DFT results

[DD-r²SCANH] tetragonal La1 Lu1 O8 V2 (I4̄m2): calculated band gap E_g = 5.5 eV
[GGA-PBEsol] orthorhombic B2 Cd1 O4 (Cccm): calculated band gap E_g = 3.1 eV
[optB88-vdW] tetragonal Te2 V3 (I4/mmm): calculated band gap E_g = 0.0 eV
[HLE17] BiGaWO6 (P312): calculated band gap E_g = 2.0 eV
[WC] hexagonal Li1 Rb1 S1 (P6̄m2), lattice parameters set to RbLiSe values: calculated band gap E_g = 2.1 eV
[LDA] monoclinic Ag1 F8 Y2 (C2/m): calculated band gap E_g = 0.0 eV
[LDA] BeO (P42/mnm): calculated band gap E_g = 7.3 eV; vs experimental value: BeO (P63mc): band gap = 10.4 eV
[HISS] tetragonal Ge1 In4 S2 Sn1 (I4̄): calculated band gap E_g = 0.8 eV
[HSE] fergusonite LaNbO4 (C2/c): calculated band gap E_g = 5.1 eV; vs experimental value: band gap = 4.35 eV (monoclinic fergusonite, powder, UV-vis diffuse reflectance)
[HSE] rhombohedral Br2 Ca1 Zn1 (R3̄m), lattice parameters set to CaHgBr₂ values: calculated band gap E_g = 3.1 eV
[HSE] RbAgC2 (P4/mmm), on the lattice of KAgC2: calculated band gap E_g = 3.5 eV
[HSE] orthorhombic Co1 Pt1 (Pmma) (remark: not the ground state): calculated band gap E_g = 0.0 eV; vs experimental value: Co1 Pt1 (P4/mmm): band gap = 0 eV (metallic, no gap)
[GGA-PBEsol] triclinic As1 Cd1 Ge2 Mg1 P3 (P1): calculated band gap E_g = 1.0 eV
[LDA (VWN)] monoclinic Re2 S3 Te1 (Pm): calculated band gap E_g = 0.0 eV
[HISS+SOC] orthorhombic Hg2 Mg2 S3 Se1 (Pmm2): calculated band gap E_g = 2.2 eV
[PBEsol0] trigonal Mg1 Se2 Te2 Zn3 (P3m1), biaxially strained by -1.2% in the (0001) plane: calculated band gap E_g = 2.2 eV
[r²SCAN+D3(BJ)] trigonal Hf2 Se1 Te5 Zr1 (P3m1): calculated band gap E_g = 0.0 eV
[WC] cinnabar-phase CdTe, [11̄00] axis strained uniaxially by +1%: calculated band gap E_g = 0.0 eV; vs experimental value: unstrained CdTe (F-43m): band gap = 1.5 eV (bulk)
[HSE] rhombohedral Cd2 Nb1 O6 Y1 (R3): calculated band gap E_g = 4.1 eV
[MN15] InGaSSe (Cm), -2.25% biaxial strain in the (001) plane: calculated band gap E_g = 3.4 eV
[HSE] CaInI3 (Cmcm): calculated band gap E_g = 3.6 eV
[DD-r²SCANH] orthorhombic perovskite YInO₃, biaxially strained by -1.6% in the (010) plane: calculated band gap E_g = 5.4 eV; vs experimental value: unstrained YInO3 (P63cm): band gap = 3.8 eV (powder, diffuse reflectance edge)
[DD-r²SCANH] tetragonal Ca2 Cs1 K1 Sb2 (P4mm): calculated band gap E_g = 2.6 eV
[r²SCAN+D3(BJ)] orthorhombic Ag1 Sc4 Sn4 Zn3 (Imm2): calculated band gap E_g = 0.0 eV
[rev-vdW-DF2] trigonal Re4 S3 Se5 (P3m1) (remark: doubtful: it relaxed to a cell whose proportions differ from the given one's by over 8%): calculated band gap E_g = 0.0 eV
[WC] Pd2Cd5Au (Cmmm): calculated band gap E_g = 0.0 eV
[evGW0@r²SCAN] trigonal Al1 B2 N3 (P3m1), biaxially strained by +1% in the (112̄0) plane: calculated band gap E_g = 4.7 eV
[HSE] trigonal Mg3 O8 Zn5 (P3m1): calculated band gap E_g = 3.1 eV
[GGA-PBEsol] orthorhombic Ge3 Se1 Te2 (Immm) (remark: doubtful: the gap is so narrow that the bands may be crossed or inverted): calculated band gap E_g = 0.0 eV
[r²SCAN+rVV10] Al2TeSe (R3m): calculated band gap E_g = 1.3 eV
[PBE0] Mg2SeTe (I-42d): calculated band gap E_g = 3.8 eV
[r²SCAN+D3(BJ)] rhombohedral Al4 As4 Ca1 Se1 (R3m): calculated band gap E_g = 1.6 eV